DFT results

compound	symmetry	system	measured	functional	remark	volume per atom [A^3/atom]
Ba2MnO6Te	Fm-3m	-	volume = 13.82 Å³/atom (2 K, diffraction)	HSE06	not the ground state	14
AsLa2P4Sc3	Imm2	-	-	GGA-PBEsol	-	22
w-BN	-	-0.5% isotropic strain within the (11-20) plane	unstrained BN (F-43m): volume = 5.91 Å³/atom (diffraction)	non-SCC DFTB (tight binding)	-	6
HgSc8ZnZr2	I4/mmm	uniaxial strain ε = +2% along [110]	-	PET-OMAD-S (machine-learned potential)	-	22